First-principles data

Formula  Space group  System  Functional  Remark  Result  observed
As₂Te₂S  R-3m  -  r²SCAN+rVV10  -  density 5.65 g/cc; decomposition energy (negative if stable) 28 meV/atom; atomisation energy per atom 2.87 eV/atom  -
CsSbI₄  C2/c  (010) face  the study of adsorption in HSE06+D4 (starting from r²SCAN+rVV10's structures)  -  E_ads of CO (HSE06+D4) -0.22 eV  -
AgMgGaTe₃  C222  -  HSE  -  calculated min. direct gap 1.30 eV  -
La₅Ga  C2/m  -  r²SCAN  -  density 6.13 g/cc; decomposition energy (negative if stable) 58 meV/atom; atomisation energy per atom 3.94 eV/atom; Fermi-level density of states 1.07 per eV per atom  -
HgZn3Se4  Pmn21  -  r²SCAN+rVV10  -  enthalpy of formation -0.67 eV/atom  -
CuNbTe2  P21/m  -  r²SCAN+rVV10, for its lowest face  -  specific surface energy 0.40 J/m^2; work function Φ 4.62 eV  -
Sr7PbW16O48  C2/m  -  r²SCAN+U  -  density 7.25 g/cc; decomposition energy (negative if stable) 78 meV/atom  -
Ba24NiSn7O40  I-4  -  r²SCAN  -  bulk modulus K 46 GPa  -
Hg₃BeS₄  Pmn2₁  -  HSE  -  calculated band-gap energy 1.42 eV  -
Ti₂CN  R-3m  (10-14) face  GGA-PBEsol  -  work function φ 3.54 eV  -
Ta₃In  P4/mmm  -  r²SCAN+rVV10  -  total magnetic moment per atom 0.00 μB per atom  -
Ba(ClO₃)₂·H₂O  C2/c  -  r²SCAN+rVV10  -  average volume per atom 13.3 Å³ per atom  volume 13.44 Å³/atom (diffraction)
Ta₂₄W₇Cu  Fm-3m  -  r²SCAN  -  elastic shear modulus 64 GPa; modulus of elasticity in tension 174 GPa  -
γ-CaSO₄  P6₂22  -  G0W0@r²SCAN  -  calculated G0W0 band gap 9.39 eV  -
LaFe3(BO3)4  R32  -  HSE  -  total magnetic moment per atom 0.00 μB per atom  -
Gd₃Pd₂Tl₃  P-62m  -  r²SCAN  -  bulk modulus K 74 GPa  -
PrPdIn5  P4/mmm  -  r²SCAN  -  density 8.03 g/cc; decomposition energy (negative if stable) 4 meV/atom; Fermi-level density of states 0.38 per eV per atom  -
Y₂CoSn₆  Cmmm  -  r²SCAN  -  enthalpy of formation -0.41 eV/atom  -
Zr4Cd2N  Fd-3m  -  r²SCAN+rVV10  -  average volume per atom 18.7 Å³ per atom  -
Cu₂MgSiTe₃S  Cm  -  r²SCAN+rVV10  -  calculated band-gap energy 1.17 eV  -
CaNbB₄  P6/mmm  Hᵢ defect  r²SCAN  -  H-induced change in net cell magnetic moment (one atom added) 0.00 μB  -
Tl₂ZrTe₃  P2₁/m  (10-1) face  r²SCAN  -  surface energy 0.14 J/m^2  -
KLi₃SiO₄  I4/m  -  r²SCAN  -  elastic shear modulus 40 GPa; modulus of elasticity in tension 101 GPa  -
monoclinic LiVO₃  -  (110) face  r²SCAN+rVV10  -  surface energy 0.50 J/m^2  -
ZrSnO4  Cmmm  Cu on Sn's site  r²SCAN, against HSE06's band edges  -  donor depth below Ec 3.30 eV; acceptor level above the VBM 0.59 eV; ionisation energy of the defect's deepest level with respect to the closer band edge 1.61 eV  -
scheelite LaNbO₄  -  -  HSE  -  average volume per atom 14.1 Å³ per atom  LaNbO4 (C2/c): volume 13.85 Å³/atom (diffraction)
Sc₃Cu₃Sb₄  I-43d  (310) face  r²SCAN  may be polar  surface energy 0.87 J/m^2  -
TiPt₂Cu  P4/mmm  -  r²SCAN  the magnetic order is undecided  total magnetic moment per atom 0.00 μB per atom  -
ordered Ga₁.₇₅Al₀.₂₅O₃  P-1  -  r²SCAN+rVV10  -  splitting between the lowest and next conduction bands at the conduction band minimum 3.08 eV; smallest energy separation to the next band among states near the valence band maximum 0.02 eV; smallest principal effective mass of holes 2.53 m0; largest principal effective mass of holes 9.18 m0; energy separation between the VBM and the opposite-spin valence band edge 0.00 eV; VB1–VB2 splitting at the VBM 0.07 eV  -
ordered Zn₂Ge₀.₁₂₅Si₀.₈₇₅O₄  Cm  -  r²SCANh  -  average volume per atom 12.4 Å³ per atom  -
Y₃₁TiAg₃₂  Im-3m  -  LDA  -  elastic shear modulus 32 GPa; modulus of elasticity in tension 86 GPa  -
NbSn  P2₁3  (110) face  r²SCAN  on (110), N next to Nb, H to Nb and Sn  final-state energy for NH₃ dissociation onto adjacent sites (r2SCAN) -1.36 eV  -